Calculated properties

## Ge6Si (space group P1), Sb substituting for Ge (site 1 of 12), 1 in 24
GGA-PBEsol results
lattice parameter a: 4.046 Å
b-axis lattice constant: 7.000 Å
c-axis length: 12.00 Å
average distance from the dopant site to its 4 nearest neighbors: 2.629 Å
relative change in volume per atom: 2.782 %

## Ta<sub>5</sub>Si<sub>3</sub> (space group Fmmm)
DFT-LDA results
lattice parameter a: 9.161 Å
b-axis lattice constant: 9.161 Å
c-axis length: 11.76 Å

## Mg<sub>2</sub>SnGeO<sub>6</sub> (space group R3)
GGA-PBEsol results
lattice parameter a: 5.131 Å
c-axis length: 13.85 Å

## CrOCl (space group Pmmn)
r2SCAN+rVV10 results
lattice parameter a: 3.184 Å
b-axis lattice constant: 3.859 Å
c-axis length: 7.672 Å
experiment: a = 3.179 Å (on the paper's own axes)

## ordered HgS<sub>0.5</sub>Te<sub>0.5</sub> (space group R3m)
GGA-PBEsol results
lattice parameter a: 4.383 Å
c-axis length: 21.57 Å
ρ: 7.783 g cm⁻³
average nearest-neighbor distance: 2.616 Å
shortest nearest-neighbor distance: 2.531 Å

## MnFe<sub>2</sub>Co<sub>2</sub> (space group Imm2)
GGA-PBEsol results
remark: doubtful
lattice parameter a: 2.427 Å
b-axis lattice constant: 3.450 Å
c-axis length: 12.17 Å

## TiSnS2Se2, sheet
r²SCAN results
lattice parameter a: 3.614 Å
b-axis lattice constant: 6.428 Å
height difference Δz between the highest and lowest atoms: 2.965 Å

## Fe<sub>5</sub>Co (space group Cmmm), Ni replacing Co, 25% Ni
GGA-PBE results
lattice parameter a: 2.835 Å
b-axis lattice constant: 4.019 Å
c-axis length: 12.05 Å
average distance from the dopant site to its 8 nearest neighbors: 2.461 Å
relative change in volume per atom: -0.059 %

## CrAu<sub>7</sub> (space group Fm-3m)
GGA-PBEsol results
lattice parameter a: 8.128 Å

## TiTaC<sub>2</sub> (space group R-3m), P replacing C, 1 in 14
GGA-PBEsol results
lattice parameter a: 3.132 Å
c-axis length: 15.29 Å
average distance from the dopant site to its 6 nearest neighbors: 2.362 Å
relative change in volume per atom: 3.285 %

## CaTiO3 (space group Imma)
GGA-PBE results
lattice parameter a: 5.474 Å
b-axis lattice constant: 7.671 Å
c-axis length: 5.472 Å
ρ: 3.929 g cm⁻³
average nearest-neighbor distance: 2.043 Å
avg. distance from Ti to its 6 NNs: 1.969 Å
experiment: CaTiO3 (perovskite, Pnma): density = 4.03 g/cm³ (293 K)

## SrPbTi<sub>2</sub>O<sub>6</sub> (space group Pmm2), Sn replacing Ti, 1 in 8
r²SCAN results
lattice parameter a: 3.925 Å
b-axis lattice constant: 7.867 Å
c-axis length: 4.040 Å
average distance from the dopant site to its 6 nearest neighbors: 2.046 Å
relative change in volume per atom: 0.841 %